First-principles data

BaCaTiSnO6 (I-4) / MACE-MPA-0+D3(BJ) (machine-learned potential) (remark: without LO-TO splitting) / highest phonon wavenumber at q = 0 (without LO–TO splitting) 752 cm^-1
MgMnF4 (Cmmm, no. 65), +2% uniaxial strain along [010] / PET-OMat-S (machine-learned potential) / mean atomic volume 13 Å³ per atom
ordered AlP0.25As0.75 (Amm2, no. 38) / PET-OMat-S (machine-learned potential) / mean atomic volume 23 Å³ per atom
ScAlO3 (R3m, no. 160) / PBE / ΔEf -3.2 eV atom⁻¹
ZrTiN2Cl2 (Pmm2) / PBE+D3(BJ) (remark: doubtful) / orientationally averaged electronic relative permittivity εr,∞ 6.976 / zero-frequency electronic refractive index (directional average) 2.641
defect stannite ZnIn2Se4 / HSE06 / calculated E_gap 1.7 eV [expt.: ZnIn2Se4 (I-42m): band gap = 2.0 eV (film, 295 K, optical absorption)]
Co3Ni (P2/m, no. 10), +1.5% uniaxial strain along [001], other dimensions held / EAM (force field) / energy difference ΔE with respect to the unstrained lattice 2.766 meV per atom / uniaxial stress (+ tensile, − compressive) 4.953 GPa
CuScZr2 (Pmm2, no. 25), at 6 GPa / PBEsol / mean atomic volume 18 Å³ per atom
CoNiTi2O6 (R3, no. 146), +1.2% uniaxial strain along [0001] / r2SCAN (remark: not the ground state) / net spin moment 0.5 μB per atom
Sc2PCl (Fmmm, no. 69), at 3 GPa / LDA / density of electronic states g(E) within roughly 0.2 eV on either side of the Fermi level 0.577 states/eV per atom
Fe6CoPt (P4/mmm, no. 123) / PBEsol (remark: without LO-TO splitting) / highest phonon wavenumber at q = 0 (without LO–TO splitting) 297 cm^-1
Ca4ScNbSe8 (C2/m, no. 12) / PET-MAD-S 1.6 (machine-learned potential) / wavenumber of the lowest-lying optical phonon at the Brillouin zone centre (negative if imaginary) -158.9 cm^-1
BaPbSn2O6 (Amm2), -1% biaxial strain in the (001) plane / PET-OMAD-S+D3(BJ) (machine-learned potential) / mean atomic volume 13 Å³ per atom
TaSnS4, two-dimensional crystal, +1.5% uniaxial strain in its plane, at right angles to a shortest lattice vector / LDA / vacuum work function 5.8 eV
ordered In0.5Ga0.5P0.5Sb0.5 (P3m1, no. 156), -2.4% biaxial strain in the (0001) plane / PBE (remark: without LO-TO splitting) / highest phonon wavenumber at q = 0 (without LO–TO splitting) 320 cm^-1
Zn2HgSeTe2 (I-4m2, no. 119) / MACE-MPA-0 (machine-learned potential) / bulk modulus K 43 GPa
PbZn5SeTe5 (P3m1, no. 156), on the lattice of CdZn5SeTe5 / HSE06@PBE / calculated lowest direct band-gap energy E_dir 1.155 eV
AuInSSe (P3m1, no. 156) / PBE+D3(BJ) / ⟨vF⟩ 4.079 10⁵ m/s
FeAu2Ni (P4/mmm) / PET-OMat-S (machine-learned potential) (remark: not the ground state) / wavenumber of the lowest-lying optical phonon at the Brillouin zone centre (negative if imaginary) 76.29 cm^-1
ScInN2 (Cm), -1.5% uniaxial strain along [010] / PBE / lattice constant a 16.88 Å / length of lattice vector b 3.228 Å / cell length c 5.688 Å / crystal density 6.393 g/cc / ⟨dNN⟩ 2.268 Å / minimum distance from In to its nearest neighbors 2.314 Å
ordered Sn0.25Ge0.25Si0.5O2 (Imm2, no. 44), +1.2% biaxial strain in the (100) plane / PBEsol / energy difference ΔE with respect to the unstrained lattice 4.916 meV per atom / average in-plane stress (σxx + σyy)/2 (tensile > 0) 7.180 GPa
Ti10Co3Sb3 (P-62m) / PBE / mean atomic volume 17 Å³ per atom
Ti3Hf2C2N3 (Imm2, no. 44) / PBE / ΔEf -1.4 eV atom⁻¹
HfSiO4 (F-43m, no. 216) / PBE / crystal density 3.207 g/cc / ⟨dNN⟩ 1.684 Å [expt.: HfSiO4 (tetragonal, I41/amd): density = 7 g/cm³ (298 K)]
PtNiGeSi (P4mm) / PBEsol / mean atomic volume 14 Å³ per atom
ordered Sc0.5Ga0.5N (P3m1, no. 156), -2% biaxial strain in the (11-20) plane / revPBE / calculated E_gap 2.0 eV
Fe3Pt2Mn3 (P-4m2, no. 115) / PET-OMat-S (machine-learned potential) (remark: not the ground state) / single-crystal elastic constant C44 110.1 GPa
rock-salt TiN (Fm-3m, no. 225), +3.6% biaxial strain in the (001) plane / SevenNet-l3i5 (machine-learned potential) / wavenumber of the lowest-lying optical phonon at the Brillouin zone centre (negative if imaginary) 388.2 cm^-1
MoMnCdAl9 (P-6m2) / PET-OMat-S (machine-learned potential) / arithmetic mean of the Voigt and Reuss shear moduli 10.71 GPa / Young's modulus (Voigt–Reuss–Hill average) 30.62 GPa / single-crystal elastic constant C11 124.5 GPa / single-crystal elastic constant C12 72.36 GPa / single-crystal elastic constant C13 52.08 GPa / single-crystal elastic constant C33 80.99 GPa
ordered Hg0.5Zn0.5O (P3m1, no. 156) / PBE / crystal density 8.275 g/cc / ⟨dNN⟩ 2.071 Å / lattice constant a 3.397 Å / cell length c 17.95 Å / mean bond length between the O site and its 4 nearest neighbours 2.152 Å
AlBN2 (P3m1), +1% biaxial strain in the (0001) plane / PBEsol / calculated E_gap 4.2 eV
SnSi11 (Cm, no. 8), -2.25% uniaxial strain along [001], other dimensions held / PBE (remark: doubtful) / conduction-band effective mass 0.30 m_0